| Compound | Symmetry | Case | Method | Remark | Cell volume per atom [Å³ per atom] | experiment |
|---|---|---|---|---|---|---|
| Fe | Fm3̄m, No. 225 | - | GGA-PBEsol | - | 10.0 | Fe (Im-3m): volume = 11.76 Å³/atom (298 K, diffraction) |
| RuCu | P6̄m2, No. 187 | - | rSCAN | - | 12.8 | - |
| cubic BaFeO₃ | - | - | SevenNet-0 (machine-learned potential) | - | 13.1 | BaFeO3 (R3m): volume = 13.08 Å³/atom (293 K, diffraction) |
| MnFeNi₂ | Pmmm, No. 47 | +1% biaxial strain in the (100) plane | GGA-PBE | - | 12.0 | - |
| Th2AsN2 | I4/mmm | at 2 GPa | GGA-PBEsol | - | 19.6 | - |
| CdZnTe2 | P3m1 | - | r²SCAN | - | 31.6 | - |
| Na2FBr | Pmmn | -0.8% biaxial strain in the (100) plane | CHGNet 0.3.0 (machine-learned potential) | - | 20.3 | - |
| KBBF (KBe₂BO₃F₂) | - | - | GGA-PBE | - | 12.4 | volume = 11.78 Å³/atom (diffraction) |
| spinel Sn₃N₄ | Fd3̄m, No. 227 | - | GGA-PBE | - | 13.6 | - |
| NbN | P6₃mc, No. 186 | at 6 GPa | GGA-PBEsol | - | 12.5 | NbN (Fm-3m) at ambient pressure: volume = 10.50 Å³/atom (diffraction) |
| Mn₂Pt₂GaBi | R3m, No. 160 | spins alternating (0001) planes | GGA-PBEsol | - | 19.2 | - |
| BeCd2Se2Te | P3m1 | - | PET-OMAD-S (machine-learned potential) | - | 26.0 | - |
| Hf₃Si₃P₈ | C2, No. 5 | - | PET-OMat-S+D3(BJ) (machine-learned potential) | - | 19.3 | - |
| ordered IrAl₀.₂₅Ga₀.₇₅ | Im3̄m, No. 229 | - | LAK | - | 14.0 | - |
| 1T-HfS2 | P-3m1 | -1% biaxial strain in the (0001) plane | MACE-MPA-0+D3(BJ) (machine-learned potential) | - | 21.3 | - |
| FeNbTe₃ | P2₁/m, No. 11 | spins alternating (010) planes | PBE+D3(BJ) | - | 24.0 | - |
| Ba₂AgSb | Fm3̄m, No. 225 | - | AM05 | - | 34.6 | - |
| BaSnP2O8 | C2/m | -4.5% uniaxial strain along [010] | r²SCAN | - | 14.1 | unstrained BaSnP2O8 (C2/m): volume = 14.13 Å³/atom (293 K, diffraction) |
| ordered W₀.₅Mo₀.₅Se₂ | P6̄m2, No. 187 | - | GFN1-xTB (tight binding) | doubtful: it relaxed to a cell whose proportions differ from the given one's by over 8% | 19.3 | - |
| ordered W₀.₇₅Mo₀.₂₅O₃ | Amm2, No. 38 | - | GGA-PBE | - | 14.4 | - |
| β-Si3N4 | P63/m | +3.6% uniaxial strain along [11-20] | PET-OMat-S (machine-learned potential) | - | 10.8 | unstrained Si3N4 (P63/m): volume = 10.39 Å³/atom (200 K, diffraction) |
| PdNiSi₂ | Pmn2₁, No. 31 | - | PET-OMAD-S (machine-learned potential) | - | 13.3 | - |
| Li3Si | Pm-3m | - | GGA-PBEsol | - | 15.0 | - |
| Cd₂ZnS₂Se | Imm2, No. 44 | - | GGA-PBE | - | 25.2 | - |
| Ag₆Cu₆Sn₃Sb | Pmm2, No. 25 | -4.5% biaxial strain in the (001) plane | GGA-PBEsol | - | 16.0 | - |
| HfNiGe | F4̄3m, No. 216 | -2% biaxial strain in the (001) plane | GGA-PBEsol | - | 15.7 | - |
| 2H-Ag | - | - | GGA-PBE | - | 17.9 | volume = 17.81 Å³/atom (diffraction) |
| Hg₃S₂Te | C2, No. 5 | P1 order with 13% unlike pairs | LDA | - | 23.4 | - |
| Ta₂NbSi₆ | C222, No. 21 | +2% biaxial strain in the (001) plane | PET-OMat-S (machine-learned potential) | - | 15.2 | - |
| TiWCB | R3m, No. 160 | - | GGA-PBEsol | - | 10.5 | - |
| fcc La | Fm3̄m, No. 225 | - | PET-MAD-S 1.6 (machine-learned potential) | - | 36.2 | volume = 37.03 Å³/atom (diffraction) |
| Cu2CdSnO4 | C2/m | -0.75% biaxial strain in the (001) plane | GGA-PBE | - | 14.3 | - |